{"formula": "MgHgI4", "sg": "P21/m", "case": "sheet, 1 layer", "xc": "MS2", "E_vac − E_CBM [eV]": 4.15}
{"formula": "(001) YLaO₃ surface", "sg": "#12", "case": "22.9 Å thin film", "xc": "DFT-LDA", "⟨dNN⟩ [Å]": 2.252, "film thickness measured between the outermost atomic centers [Å]": 21.74, "shortest interatomic distance [Å]": 2.194}
{"formula": "MoW₂Si₄Ge₂", "sg": "#5", "xc": "DFT (PBEsol)", "volume per atom [Å³ per atom]": 13.8}
{"formula": "GaAlP2", "sg": "P3m1", "case": "(11-20) surface, 7.7 Å film", "xc": "DFT (PBE)", "specific surface energy [J/m²]": 0.72}
{"formula": "InAuSe₂", "case": "freestanding sheet", "xc": "DFT (PBE)", "calculated gap between the highest occupied and lowest unoccupied levels [eV]": 0.112}
{"formula": "(112̄0) ordered Ta₀.₅Nb₀.₅N surface", "sg": "#187", "case": "5.9 Å thin film", "xc": "r2SCAN meta-GGA", "DOS near EF (about ±0.2 eV) [states/eV per atom]": 0.585}
{"formula": "Fe₄Re₄Hf₂CdMg", "sg": "#1", "xc": "AM05", "remark": "doubtful: it includes the strain energy of another functional's geometry", "ΔEf [eV atom⁻¹]": -0.05}
{"formula": "(100) BiSr₂ surface", "sg": "#139", "case": "10.1 Å thin film", "xc": "DFT (PBE)", "electron work function [eV]": 2.44}
{"formula": "SnPdAuAg", "sg": "#31", "xc": "DFT (PBEsol)", "volume per atom [Å³ per atom]": 17.2}
{"formula": "Mg2TiSiO6", "sg": "Cm", "xc": "WC", "electron effective mass [mₑ]": 2.45}
{"formula": "ZrSnS2Se2", "sg": "Pm", "case": "sheet, 2 layers", "xc": "PBE+D3(BJ)", "remark": "doubtful", "electron work function [eV]": 5.90}
{"formula": "cotunnite-type CaH₂", "sg": "#62", "case": "La_Ca center, site fraction 1/8", "xc": "PBE+D3(BJ)", "remark": "doubtful: it includes the strain energy of another functional's geometry", "substitution energy [eV]": 1.01}
{"formula": "CuCo₉", "sg": "#38", "xc": "MACE-MPA-0 (machine-learned potential)", "incompressibility [GPa]": 186}
{"formula": "Cu₂Co", "sg": "#164", "xc": "MACE-MPA-0 (machine-learned potential)", "incompressibility [GPa]": 150}
{"formula": "CdO", "sg": "#136", "xc": "DFT (PBE)", "lattice constant a [Å]": 6.232, "unit-cell parameter c [Å]": 3.669}
{"formula": "Sc₂O₃", "sg": "#167", "xc": "DFT-LDA", "volume per atom [Å³ per atom]": 11.2, "expt.": "Sc2O3 (Ia-3): volume 11.80 Å³/atom (diffraction)"}
{"formula": "(112̄0) Ge₂SiC surface", "sg": "#156", "case": "5.4 Å thin film", "xc": "RPBE", "DOS near EF (about ±0.2 eV) [states/eV per atom]": 0.587}
{"formula": "1T-TiTe2", "sg": "P-3m1", "xc": "rev-vdW-DF2", "ΔEf [eV atom⁻¹]": -0.72, "expt.": "formation enthalpy -50.9 kcal/mol, or -0.736 eV/atom"}
{"formula": "Be₂CaGe₂", "sg": "#129", "xc": "MS2", "DOS near EF (about ±0.2 eV) [states/eV per atom]": 0.164}
{"formula": "GeSi₂N₄", "sg": "#9", "case": "C_N center (site 4 of 4), site fraction 1/16", "xc": "r2SCAN meta-GGA", "remark": "doubtful: it includes the strain energy of another functional's geometry", "substitution energy [eV]": 2.92}
{"formula": "(100) beta-Ga₂O₃ surface", "sg": "#12", "case": "6.1 Å thin film", "xc": "PBE0@PBE", "calculated direct gap Eg,dir [eV]": 4.476, "expt.": "bulk Ga2O3 (β, C2/m): smallest direct gap 4.9 eV (ARPES)"}
{"formula": "β-ZrSi", "case": "neutral Siᵢ center, 24-atom supercell", "xc": "DFT (PBEsol)", "maximum host-atom displacement Δr_max [Å]": 0.447}
{"formula": "ordered BeTe₀.₂₅Se₀.₇₅", "sg": "#215", "case": "neutral Beᵢ center, 32-atom supercell", "xc": "HSE06@PBE", "calculated widest band gap in the vicinity of the Fermi level [eV]": 1.343, "calculated gap between the highest occupied and lowest unoccupied levels [eV]": 1.343}
{"formula": "PdAu3", "sg": "I4/mmm", "case": "(100) surface, 8.1 Å film", "xc": "r2SCAN meta-GGA", "electron work function [eV]": 5.15}